Simulation summary

orthorhombic In6P5As [Pmm2]; PET-OMat-S (machine-learned potential); bulk modulus K 56 GPa
monoclinic In2GaAlO6 [Cm], under biaxial strain of +3% in the (001) plane, other dimensions fixed; GGA-PBE; elastic strain energy 17.41 meV/atom; avg. in-plane stress (+ = tension) 7.421 GPa
monoclinic PtPd2NiSi4 [Pm]; LDA (VWN); theoretical band gap 0.0 eV
rhombohedral LaScY2O6 [R3]; r²SCAN+rVV10; harmonic average of the effective mass of holes over crystal directions 1.673 m_0
monoclinic AlBP2 [Pm], uniaxial strain ε = +1% along [001]; GGA-PBE; harmonic average of the effective mass of holes over crystal directions 0.365 m_0; elastic strain energy 1.085 meV/atom; uniaxial stress (tension positive) 2.310 GPa
trigonal GaB5N4P2 [P3m1]; DFT-LDA; DOS within ~0.4 eV of EF 0.182 states/eV per atom
orthorhombic GePdO2 [Imma]; MACE-MPA-0 (machine-learned potential) (remark: doubtful: it relaxed to a cell whose proportions differ from the given one's by over 8%); mean atomic volume 14 Å^3/atom
cubic K2InFeF6 [Fm-3m]; r²SCAN; maximum site-projected spin moment 4.240 Bohr magnetons
hexagonal Mg2ZnO3 [P6_3mc]; MACE-MPA-0 (machine-learned potential); mean atomic volume 12 Å^3/atom
trigonal WMoS2Se2 [P3m1]; rev-vdW-DF2; bulk modulus K 55 GPa
tetragonal GdPtBi [P4_2/mmc]; LDA (VWN); net spin moment 2.4 μB/atom; vs experiment: GdPtBi (F-43m): saturation moment per atom 2.167 μB (single crystal, in a saturating field, 1.4 K, high-field magnetisation)
monoclinic SiGe [Pm]; GFN1-xTB (tight binding); mean atomic volume 23 Å^3/atom
vacancy-ordered double perovskite Rb2SnBr6 [Fm-3m], biaxially strained by -1.5% in the (110) plane; PBE0@PBE; theoretical band gap 2.9 eV
Nd2CoO4 [I4/mmm]; GGA-PBE; net spin moment 1.1 μB/atom
cubic BN [F-43m]; non-SCC DFTB+LJ (tight binding) (remark: doubtful: it includes the strain energy of another functional's geometry); E − E(P63/mmc) 388.5 meV/atom
monoclinic GeSiO4 [Cm], biaxially strained by -1% in the (100) plane; GGA-PBE; maximum distance from Si to its first-shell neighbors 1.652 angstrom
CaMnBi2 [P4/nmm], +3.6% biaxial strain in the (100) plane; GGA-PBEsol; mean atomic volume 27 Å^3/atom; vs experiment: unstrained CaMnBi2 (P4/nmm): volume 28.05 Å³/atom (diffraction)
Cd4ZnSeS4 [Cm], +1.2% uniaxial strain along [010]; BLYP; theoretical band gap 0.9 eV
tetragonal In2PAs [P-4m2], biaxially strained by +1% in the (100) plane; PET-OMat-S (machine-learned potential); elastic strain energy 1.917 meV/atom; avg. in-plane stress (+ = tension) 1.073 GPa
tetragonal Mn2FePt9 [P4/mmm]; SevenNet-0 (machine-learned potential); G_VRH 45.79 GPa; E_VRH 128.7 GPa; elastic constant C11 268.5 GPa; elastic constant C12 199.3 GPa; elastic constant C13 204.3 GPa; elastic constant C33 277.6 GPa
orthorhombic HfZrO4 [Pmmm]; PET-OMAD-S (machine-learned potential); mean atomic volume 13 Å^3/atom
rhombohedral Pb3CdSe2Te2 [R3m], sheared by +1.5% between the [11-20] and [1-100] axes; GGA-PBEsol; mean nearest-neighbour distance 3.006 angstrom; shortest Se nearest-neighbour distance 2.863 angstrom; maximum distance from Se to its first-shell neighbors 3.068 angstrom
Pb2SSe [Amm2]; DFT-LDA (remark: doubtful: it includes the strain energy of another functional's geometry); ΔEf -0.5 eV atom⁻¹
orthorhombic GaB2N3 [Fmm2]; LAK; average electron effective mass 0.56 m_0
tetragonal CsScHf2O6 [P4/mmm], at the lattice parameters of CsYHf2O6; GGA-PBE; mean nearest-neighbour distance 2.208 angstrom; mean distance d_avg of the 12 nearest atoms from the Sc site 2.741 angstrom
TlGaTe2, sheet, +0.75% uniaxial strain in its plane, at right angles to a shortest lattice vector; GGA-PBEsol (remark: doubtful); CBM depth below vacuum 4.1 eV
monoclinic ZrWO5 [Pm], biaxially strained by -4.5% in the (100) plane; GGA-PBEsol; mean atomic volume 13 Å^3/atom
hexagonal Ti5Ge3 [P6_3/mcm]; GGA-PBEsol; a-axis length 7.500 angstrom; length of lattice vector c 5.151 angstrom; theoretical density 6.051 g/cm³; mean nearest-neighbour distance 2.569 angstrom; shortest Ge nearest-neighbour distance 2.567 angstrom; maximum distance from Ge to its first-shell neighbors 3.057 angstrom; vs experiment: a = 7.54, c = 5.22 Å (D8_8)
orthorhombic FePt3Ni2 [Pmmm], biaxially strained by +1.5% in the (001) plane; PET-OMat-S (machine-learned potential); mean atomic volume 14 Å^3/atom
tetragonal ZrHfN2 [P4/mmm]; MS2; DOS within ~0.2 eV of EF 0.298 states/eV per atom; Fermi-surface average of vF 10.51 10⁵ m/s
rhombohedral Hf3TaC4 [R-3m]; GGA-PBEsol; DOS within ~0.2 eV of EF 0.226 states/eV per atom
rhombohedral MgCdSTe [R3m], biaxially strained by +1% in the (11-20) plane; CHGNet 0.3.0 (machine-learned potential); mean atomic volume 29 Å^3/atom